Calculated properties

optB88-vdW run on HfTi₃CN (Amm2) finished: density of states within about 0.2 eV of the Fermi level = 0.604 states/eV per atom
WC run on Ti₄ZrN₄ (I4/m) finished: density of states within about 0.2 eV of the Fermi level = 0.476 states/eV per atom
PBEsol run on Mo₂N (P3̄1m) finished: density of states within about 0.2 eV of the Fermi level = 0.638 states/eV per atom
r2SCAN+rVV10 run on NbIrCo₂ (P4/mmm), -0.8% biaxial strain parallel to (110) finished: density of states within about 0.2 eV of the Fermi level = 0.676 states/eV per atom, mean Fermi velocity = 3.469 10⁵ m/s, energy relative to the unstrained cell = 3.051 meV/atom, mean in-plane stress, positive in tension = -4.702 GPa
WC run on Sc4PSe3 (Pm-3m), -2% biaxial strain in the (111) plane (remark: doubtful) finished: density of states within about 0.2 eV of the Fermi level = 0.448 states/eV per atom
LDA run on TaW₃Mo₃Al (R3) finished: density of states within about 0.2 eV of the Fermi level = 0.775 states/eV per atom
OFR2 run on Sc3SbBi2 (P-3m1), on the lattice of Y3SbBi2 finished: density of states within about 0.2 eV of the Fermi level = 0.170 states/eV per atom
rVV10 run on Zr₃S₄Te₂ (P3̄m1), +0.5% biaxial strain parallel to (0001) finished: density of states within about 0.2 eV of the Fermi level = 0.273 states/eV per atom, energy relative to the unstrained cell = 0.392 meV/atom, mean in-plane stress, positive in tension = 0.588 GPa
GAM run on Pt₂In₂Sn (P3̄m1) finished: density of states within about 0.2 eV of the Fermi level = 0.298 states/eV per atom
PBEsol+SOC run on hcp Co, uniaxial strain ∥ [11̄00]: +2%, transverse dimensions constant finished: density of states within about 0.2 eV of the Fermi level = 0.870 states/eV per atom, largest spin moment on one atom = 1.601 μB, largest orbital moment on one atom, in size = 0.075 μB; vs experiment: unstrained Co (P63/mmc): ordered moment = 1.71 μB (powder, for Co)
vdW-DF3-opt1 run on LaZnCu₄ (F4̄3m), same cell size and shape as LaAuCu₄ finished: density of states within about 0.2 eV of the Fermi level = 0.485 states/eV per atom
r2SCAN+rVV10 run on beta-Sn (I4₁/amd), +1.5% axial strain in the [100] direction finished: density of states within about 0.2 eV of the Fermi level = 0.439 states/eV per atom, mean Fermi velocity = 13.34 10⁵ m/s, energy relative to the unstrained cell = 0.905 meV/atom, uniaxial stress, positive in tension = 0.856 GPa